Compound & Space group & System & Functional & Remark & Result & expt. \\
\hline
ReFe$_{3}$(0001) surface & #194 & 8.0-Å-thick slab & PBEsol & doubtful & surface energy γ 3.42 J m⁻² & - \\
TaCl2I2 & Immm & neutral I vacancy (site 2 of 2), 30-atom cell & r2SCAN+D3(BJ) & - & net spin magnetisation per cell 1 Bohr magnetons; maximum atom-resolved spin moment 0.238 Bohr magnetons & - \\
ordered W$_{0.5}$Mo$_{0.5}$SSe & #6 & - & r2SCAN+rVV10 & - & ΔH$_{f}$ -0.84 eV per atom & - \\
MnFe$_{7}$N$_{2}$ & #123 & neutral vacant manganese site ($\mathrm{Va_{Mn}}$), 40 atoms per supercell, pure elements as reference & PBE & - & defect formation enthalpy ΔH$_{f}$ 1.33 eV & - \\
HfZrNbN$_{3}$ & #42 & - & rSCAN & - & density of states N(E) averaged over approximately E$_{F}$ ± 0.4 eV 0.368 states/eV per atom & - \\
HfSnSe$_{4}$ & #12 & two-dimensional (2D) nanosheet, number of layers: 1 & PBE+D3(BJ) & - & E$_{vac}$ − E$_{CBM}$ 5.16 eV & - \\
Ba$_{4}$Zr$_{2}$SnPbO$_{12}$ & #139 & - & PBE & doubtful: it includes the strain energy of another functional's geometry & mixing enthalpy with respect to P4/mmm Ba$_{2}$ZrSnO$_{6}$ and P4/mmm Ba$_{2}$ZrPbO$_{6}$ -1.897 meV/atom & - \\
RbGeCl$_{3}$(100) surface & #11 & 21.9-Å-thick slab & PBE & - & theoretical VBM–CBM gap 3.72 eV & bulk RbGeCl3 (P21/m): optical gap = 3.9 eV (powder, UV-visible absorption edge) \\
TiVP$_{2}$S$_{6}$ & #5 & - & PBE+D3(BJ) & doubtful & mean interlayer d-spacing 6.203 angstrom & - \\
IClF$_{6}$ & #8 & - & LDA & doubtful & mixing enthalpy with respect to Cmc21 IF$_{3}$ and Cmc21 ClF$_{3}$ 15.53 meV/atom & - \\
ordered Ga$_{0.5}$Al$_{1.5}$BN$_{3}$ & #8 & substitutional lead impurity at the aluminum site ($\mathrm{Pb_{Al}}$) (site 3 of 3), on 1 of 9 sublattice sites & PBEsol & - & unit-cell parameter a 10.99 angstrom; b-axis lattice constant 2.959 angstrom; c-axis lattice parameter 7.116 angstrom; mean dopant–neighbour distance over the 4 closest atoms 2.192 angstrom; atomic volume change ΔΩ/Ω$_{0}$ 4.091 % & - \\
CrTaSe$_{4}$ & #187 & substitutional zirconium impurity at the tantalum site ($\mathrm{Zr_{Ta}}$), on 1 of 4 sublattice sites & PBE & doubtful & density of states N(E) averaged over approximately E$_{F}$ ± 0.4 eV 0.461 states/eV per atom & - \\